Ti2VCN2 (space group I4/mmm) / GGA-PBEsol / elastic constant C33 591.0 GPa / elastic constant C44 176.0 GPa / Poisson's ratio (Hill average) 0.222 / longitudinal speed of sound in a polycrystal 10.12 km/s / transverse speed of sound in a polycrystal 6.048 km/s / elastic Debye temperature 953.3 K
orthorhombic AcBr2I (space group Cmcm), neutral vacant Br site, 24-atom cell / HISS / computed widest gap near the Fermi level 3.163 eV / computed gap between filled and empty levels 0.830 eV / net spin moment of the cell 1 μB / largest spin moment on one atom 0.088 μB
Rb2PtBr2I4 (space group I4/mmm), neutral Rb interstitial, 36-atom cell, from the pure elements / HSE06 hybrid DFT (remark: doubtful: it includes the strain energy of another functional's geometry) / formation energy -0.50 eV
hexagonal silver aluminum oxide (AgAlO2) (space group P63/mmc), In at the Ag position, 12.5% In / HSE06 hybrid DFT / computed widest gap near the Fermi level 0.525 eV / computed gap between filled and empty levels 0.503 eV; vs expt.: undoped AgAlO2 (Pna21): band gap = 2.83 eV
hexagonal CaAu2In intermetallic (space group P63/mmc), (10-10) face, 4.1 Å film / HSE06 hybrid DFT (remark: doubtful: it includes the strain energy of another functional's geometry) / surface energy 0.95 J/m²
Ti2Sn intermetallic, (10-10)-oriented film, about 8 Å thick / PBEsol+DMFT / largest lasting moment of a d shell in the paramagnet 0.413 μB / largest instantaneous moment of a d shell 1.722 μB / mass enhancement of the quasiparticles 1.342
Fe4Co3Ni9 (space group P-4m2) / EAM (force field) / elastic constant C44 112.0 GPa / Poisson's ratio (Hill average) 0.321
monoclinic Sn3Ge8C3 (space group Cm), neutral vacant C site (site 1 of 3), 42-atom cell, from the pure elements / PET-OMat-S (machine-learned potential) / formation energy -0.96 eV
YZn2Ga, (10-10) film, about 7 Å thick (on the ordered crystal's own axes), with Gd for the outermost Y / HSE06 hybrid DFT / magnetic moment 0.91 μB per atom
orthorhombic RuIrCo4 intermetallic (space group Amm2) / SevenNet-0 (machine-learned potential) / volume 12.3 Å³ per atom
trigonal hafnium niobium carbide (HfNb2C3) (space group P-3m1), W at the Nb position, 1 in 8 / HISS+SOC / density of states within about 0.4 eV of the Fermi level 0.224 states/eV per atom
TiZnGa (space group P63/mmc), (11-20) surface, 8.4 Å film / mBEEF / work function 4.67 eV
1T-TiSe2 (space group P-3m1) / HSE06+D3(BJ) / computed band gap 0.00 eV; vs expt.: band gap = 0.07 eV (1T, normal state (1x1x1), 300 K, earlier equilibrium experiments)
vacancy-ordered double perovskite ZrRb2Cl6(111), 5.8 Å film / r2SCAN meta-GGA / surface energy 0.08 J/m²
trigonal La9CoNi2Bi3 intermetallic (space group P-3m1) / MACE-MPA-0 (machine-learned potential) (remark: doubtful: the cell and its end members may not have kept one structure) / energy of mixing from La3CoBi and La3NiBi in the Pm-3m structure -2.655 meV/atom
orthorhombic Hg3MgSe2Te2 (space group Cmm2), neutral Te antisite on the Se site, 32-atom cell, from the pure elements / GGA-PBEsol / formation energy 0.28 eV
tetragonal Zn4SSe3 (space group P-4m2) / r2SCAN meta-GGA / lattice constant a 3.959 Å / lattice constant c 11.18 Å
tetragonal Nb5Mo intermetallic (space group P4/mmm) / GGA-PBEsol (remark: without LO-TO splitting) / highest zone-center phonon 239 cm⁻¹
In2GeSTe2 (space group I4mm), Br substituting for S, 1 in 5 / SevenNet-l3i5 (machine-learned potential) / substitution energy -0.48 eV
monoclinic AlIn4PSb4 (space group Cm), neutral Cu interstitial defect, 30-atom cell / vdW-DF3-opt2 / computed gap between filled and empty levels 0.000 eV
Ba3Ag5 (space group Cmcm) / GGA-PBEsol / lattice constant a 4.846 Å / lattice constant b 11.60 Å / lattice constant c 16.34 Å / density 6.880 g/cm³ / mean distance to the nearest neighbour 3.021 Å / shortest distance between two atoms 2.824 Å
rhombohedral SrNiCuZn intermetallic (space group R3m), Co at the Ni position, 1 in 8 / r2SCAN meta-GGA / substitution energy 1.02 eV
half-Heusler PtTiGe, Mo at the Ti position, 1 in 8 / HSE06 hybrid DFT (remark: doubtful) / computed widest gap near the Fermi level 0.662 eV
rhombohedral KHS(11-20) (space group R3m), 4.9 Å film / r²SCAN+rVV10 (remark: doubtful: it includes the strain energy of another functional's geometry) / surface energy 0.30 J/m²
monoclinic potassium thorium gold telluride (K2ThAu2Te4) (space group C2/m) / GGA-PBEsol / computed smallest direct gap 0.801 eV
YAlN2 (space group Pna21) / r²SCAN+D3(BJ)-ATM / volume 13.6 Å³ per atom
monoclinic zirconium silicide (ZrSi2) (space group C2/c), Au at the Si position (next to 4 Si and 4 Zr), 1 in 20 / rev-vdW-DF2 / density of states within about 0.4 eV of the Fermi level 0.249 states/eV per atom
orthorhombic Ni2Co2CeLa3N2 (space group Fmmm) / SevenNet-l3i5 (machine-learned potential) / formation energy -0.56 eV per atom
tetragonal lithium strontium tin selenide (Li2SrSnSe4) (space group I-42m), neutral Sr antisite on the Li site, 32-atom cell / HSE06 hybrid DFT / computed widest gap near the Fermi level 2.421 eV / computed gap between filled and empty levels 0.000 eV
PtZn3, (100) film, about 8 Å thick, with Co for the outermost Pt / GGA-PBEsol (remark: doubtful) / magnetic moment 0.11 μB per atom
trigonal Y3PdAg2 intermetallic (space group P-3m1), Cd at the Pd position, 1 in 6 / optPBE-vdW (remark: doubtful: it includes the strain energy of another functional's geometry) / substitution energy 1.00 eV
tetragonal GaKPo2 (space group I4/mcm), Pb at the Ga position, 1 in 8 / r2SCAN meta-GGA (remark: doubtful) / net spin moment of the cell 0.500 μB / largest spin moment on one atom 0.051 μB